Computed values

- MgNi₂Te₃ (#182): MACE-MPA-0 (machine-learned potential) energy of formation -0.25 eV/atom
- α-Si₃N₄ (#159): SCAN (remark: doubtful: it includes the strain energy of another functional's geometry) energy of formation -1.34 eV/atom; vs experiment: formation enthalpy -828.7 kJ/mol, or -1.227 eV/atom (powder, 298.15 K, fluorine combustion calorimetry)
- zircon-type DyVO₄: r2SCAN energy of formation -3.25 eV/atom
- Sn3AsTe2 (C2/m): LDA (remark: doubtful: it includes the strain energy of another functional's geometry) energy of formation -0.16 eV/atom